First-principles data

## (101) Ta4Pt5Zn surface (P4/mmm, #123), 11.1 Å thick
r2SCAN results
mean NN distance: 2.711 angstrom
slab thickness d between the centres of the outermost atoms: 10.54 angstrom
smallest interatomic separation: 2.630 angstrom

## (001) ordered In0.5GaAl0.5S3 surface (C2/c, #15), 9.3 Å thick
HSE06 results
surface energy: 0.4 J/m2

## LiInS2 (Pna21, #33), Va_In^{0}, periodic cell with 32 atoms
r2SCAN+rVV10 results
calculated largest gap near E_F: 1.075 eV
calculated energy separation between the highest filled and lowest empty states: 0.743 eV
experimental value: undoped LiInS2 (orthorhombic wurtzite-type (beta-NaFeO2 type), Pna21): band gap 3.72 eV (single crystal, 80 K, optical absorption edge)

## (11-20) RaAs2O6 surface (P-31m, #162), 9.9 Å thick
HISS+SOC results
remark: doubtful: it includes the strain energy of another functional's geometry
surface energy: 0.6 J/m2